Sr3ZnIrO6 (R-3c): theory against experiment

Lattice constant c
- calculated, PBEsol: 11.27 Å
- measured: 11.214 Å (powder X-ray diffraction)

Lattice constant a
- calculated, PBEsol: 9.534 Å
- measured: 9.639 Å (powder X-ray diffraction)
- measured: 9.633 Å (powder)